DFT results

MgScAu2 (space group P63/mmc, No. 194), neutral Mg monovacancy, 32-atom cell by hybrid DFT (HSE06) => average DOS within approximately ±0.4 eV of the Fermi level 0.457 states/eV per atom
ordered In0.75Ga0.25Bi (space group P-43m, No. 215) by DFT (LDA) => average DOS within approximately ±0.4 eV of the Fermi level 0.471 states/eV per atom
Y2Rh5P2 (space group P4/mmm, No. 123), Te replacing P, 1 in 8 by DFT (r2SCAN) => average DOS within approximately ±0.4 eV of the Fermi level 0.444 states/eV per atom
Ca3Ag2Ga (space group P4/mmm, No. 123), La replacing Ca (next to 8 Ag), 16.7% La by DFT (r2SCAN) => average DOS within approximately ±0.4 eV of the Fermi level 0.607 states/eV per atom
La2AsTe (space group R-3m), Pb substituting for As, 25% Pb by r2SCAN+SOC => average DOS within approximately ±0.4 eV of the Fermi level 0.402 states/eV per atom
MgLaSi2 (space group I41/amd, No. 141) by r2SCAN+SOC => average DOS within approximately ±0.4 eV of the Fermi level 0.245 states/eV per atom
Ga3S4 (space group I41/amd, No. 141), Cd replacing Ga (4-fold site), 1 in 12 by OFR2 => average DOS within approximately ±0.4 eV of the Fermi level 0.235 states/eV per atom
GeSiC (space group Cm, No. 8) by r2SCAN+D3(BJ)-ATM => average DOS within approximately ±0.4 eV of the Fermi level 0.097 states/eV per atom
TiPd5Si (space group P4/mmm, No. 123), neutral Pd monovacancy (11-fold site), 28-atom cell by v2-sregTM => average DOS within approximately ±0.4 eV of the Fermi level 0.573 states/eV per atom
HfTa2Cr8Al (space group P3m1, No. 156), Zr replacing Ta (next to 12 Cr, 3 Hf and 1 Ta), 1 in 6 by hybrid DFT (HSE06) => average DOS within approximately ±0.4 eV of the Fermi level 0.509 states/eV per atom
Sr3HfFe2O9 (space group P-3m1, No. 164) by DFT (PBEsol) (remark: doubtful: the moment doesn't fit the electron count, so bands are partly filled on this k-mesh) => average DOS within approximately ±0.4 eV of the Fermi level 0.303 states/eV per atom, near-E_F spin polarization -22.10 %, largest atomic spin magnetic moment 2.333 Bohr magnetons
L12 Mn3Ge by rMS-RPBEl => average DOS within approximately ±0.4 eV of the Fermi level 0.872 states/eV per atom, near-E_F spin polarization -45.53 %, largest atomic spin magnetic moment 2.417 Bohr magnetons [lab value: ordered moment 0.87 μB (powder, for Mn, saturation magnetisation per Mn)]